Simulation summary

[N12] LaCoIrGe2 in #119, neutral Ge interstitial, 25-atom simulation cell: DOS within ~0.4 eV of EF = 0.602 states/eV per atom
[HSE12s] Sr7Ca3 in P-1, (001) surface, 10.2 Å film: computed VBM–CBM gap = 0.00 eV
[HSE06 hybrid DFT] Ta4WMo5(110) in #123, 6.8 Å slab: computed VBM–CBM gap = 0.00 eV
[DFT-LDA] Zn5S2SeTe2 in #160 (remark: doubtful: the gap is so narrow that the bands may be crossed or inverted): computed smallest direct gap = 0.137 eV
[r2SCAN meta-GGA] Zr3MoRu2Si3 in Cm: DOS within ~0.4 eV of EF = 0.343 states/eV per atom
[HSE06 hybrid DFT] La3Rh2AgIn3(10-10) in #189, 19.6 Å slab: WF = 2.64 eV
[HSE06 hybrid DFT] Nb6CN5 in #187, Bi dopant on a Nb site (site 1 of 3), substituted fraction x = 1/24 (remark: doubtful: it includes the strain energy of another functional's geometry): substitution energy = 6.96 eV
[TM] β1-Cu3Al in Fm-3m, Rh substituting for Cu (next to 8 Cu), 1 in 24 (remark: doubtful: it includes the strain energy of another functional's geometry): substitution energy = -0.57 eV
[DFT (PBEsol)] Mg2Cd4Se5Te in #8: mean atomic volume = 28.6 Å^3/atom
[DFT (PBEsol)] IrGeSe in P21, (100) surface, 11.2 Å film: WF = 5.01 eV
[r2SCAN+rVV10] Ru2CoCuAl2 in P4/mmm: mean atomic volume = 12.4 Å^3/atom
[PET-OMat-S (machine-learned potential)] CuAl2Se4 in #121: stiffness matrix element C44 = 27.08 GPa, ν (Hill average) = 0.249, polycrystalline longitudinal sound velocity = 3.791 km s⁻¹, aggregate shear-wave velocity VS = 2.192 km s⁻¹, θD^el = 251.5 K
[GFN1-xTB (tight binding)] zirconium monosulfide (ZrS) in #109: mean atomic volume = 19.9 Å^3/atom; vs experimental value: ZrS (P4/nmm): volume = 19.88 Å³/atom (diffraction)
[PET-OMat-S (machine-learned potential)] Sc3BiN in #166: mean atomic volume = 18.3 Å^3/atom
[GAM] ZrW2MoSe8 in #25: 589 nm reflectivity = 38.56 %, refractive index at 589 nm = 4.088, extinction coefficient at 589 nm = 0.853, refractive index at 193 nm = 1.674, extinction coefficient at 193 nm = 2.118
[r2SCAN meta-GGA] RbGd2CuS4 in #63, P dopant on a S site (next to 2 Cu), substituted fraction x = 1/16: total magnetic moment per cell = 57 μ_B, largest local spin magnetic moment μ_spin = 6.996 μ_B